Calculated properties

Q: What does r2SCAN meta-GGA give for Li2C6H2O4·2H2O (C2/m)?
A: The static dielectric constant ε0 is 5.8.

Task: estimate the r2SCANh result for Zn10Si9As12P4Te4 (I-4).
Answer: static dielectric constant ε0 11.6

Q: What does HSE06+D3 give for As2SeTe2 (R-3m)?
A: The static dielectric constant ε0 is 128.9.
Measurements on As2SeTe2 (amorphous) find a static permittivity of 20.

Q: What does r2SCAN meta-GGA give for lithium metavanadate (R3c)?
A: The static dielectric constant ε0 is 19.2.
Experimentally, LiVO3 (C2/c) has a static permittivity of 20 (single crystal, along Z).

Task: estimate the r2SCAN meta-GGA result for GaLiO6Ti2 (Cm).
Answer: static dielectric constant ε0 24.6

Q: What does r2SCAN meta-GGA give for KLuMo2O8 (Pbcn)?
A: The static dielectric constant ε0 is 10.2.

Task: estimate the r2SCAN+rVV10 result for indium monosulfide (P63mc).
Answer: static dielectric constant ε0 8.9

Q: What does r2SCANh give for Cs3Ge3Hf3O16Sb (R3m)?
A: The static dielectric constant ε0 is 7.3.

Task: estimate the HSEsol result for Cd4Se3S (Pmn21).
Answer: static dielectric constant ε0 9.0

Task: estimate the r2SCAN+U, with HSE06's ε∞ result for FeO8V3 (P1).
Answer: static dielectric constant ε0 39.6

Q: What does r2SCAN meta-GGA give for LiBa3Nb2O5(BO3)2F (Amm2)?
A: The static dielectric constant ε0 is 67.9.

Task: estimate the r2SCAN meta-GGA result for LiMgN4ScW (Pc).
Answer: static dielectric constant ε0 12.8

Task: estimate the r2SCANh result for Cs2LiO4Ta (Cmc21).
Answer: static dielectric constant ε0 8.6

Task: estimate the r2SCAN meta-GGA result for BiNaSe2 (R-3m).
Answer: static dielectric constant ε0 46.6

Task: estimate the r2SCANh result for NdO6TaTi (Pna21).
Answer: static dielectric constant ε0 51.2
Experiment gives NdO6TaTi (phase not stated) a static permittivity of 43.1 (ceramic, microwave frequency).

Task: estimate the r2SCAN, with HSE06's ε∞ result for BaRuO4 (P21/c).
Answer: static dielectric constant ε0 12.8

Task: estimate the r2SCANh result for ferroelectric perovskite cadmium titanate (Pna21).
Answer: static dielectric constant ε0 112.9
As measured, CdTiO3 (phase not stated) has a static permittivity of 200 (293 K).

Task: estimate the HSE06 hybrid DFT result for zinc sulphide (Pa-3).
Answer: static dielectric constant ε0 11.4
Experimentally, ZnS (F-43m) has a static permittivity of 8.9 (300 K, oscillator fit to infrared reflectivity).

Q: What does r2SCANh give for Lu3NaO12Rb4Ta2 (P2)?
A: The static dielectric constant ε0 is 12.3.

Task: estimate the PBE0 result for BaCN2O2Si (Cm).
Answer: static dielectric constant ε0 6.7

Task: estimate the r2SCAN meta-GGA result for La2MgO4 (P42/ncm).
Answer: static dielectric constant ε0 27.7

Task: estimate the r2SCANh result for AcGaO3 (R-3c).
Answer: static dielectric constant ε0 28.3

Task: estimate the r2SCAN+U, with HSE06's ε∞ result for triclinic copper tungstate (P-1).
Answer: static dielectric constant ε0 15.3

Task: estimate the r2SCAN, with HSE06's ε∞ result for hexagonal gadolinia (P-3m1).
Answer: static dielectric constant ε0 20.9
When Gd2O3 (cubic anti-bixbyite, Ia-3) is measured, the static permittivity is 14.

Q: What does r2SCANh give for Ge3Lu2O9 (P213)?
A: The static dielectric constant ε0 is 7.0.

Q: What does r2SCAN+rVV10 give for MgPb4S4Se (P3m1)?
A: The static dielectric constant ε0 is 29.8.

Task: estimate the r2SCAN+rVV10 result for rucklidgeite (Bi2PbTe4).
Answer: static dielectric constant ε0 88.0

Task: estimate the r2SCAN+U, with HSE06's ε∞ result for AlH2MoO4 (P21).
Answer: static dielectric constant ε0 9.8

Task: estimate the r2SCAN, with HSE06's ε∞ result for Cr4GeO18Ti5 (P1).
Answer: static dielectric constant ε0 25.7

Q: What does HSEsol give for Al2GaOsReSi (C2)?
A: The static dielectric constant ε0 is 40.0.

Q: What does r2SCANh give for double perovskite tricalcium tungstate?
A: The static dielectric constant ε0 is 23.4.
In the lab, it shows a static permittivity of 15.3 (polycrystal, microwave dielectric measurement).

Q: What does r2SCANh give for NaNbO3 (R-3)?
A: The static dielectric constant ε0 is 14.9.
When NaNbO3 (perovskite, Pbcm) is measured, the static permittivity is 350.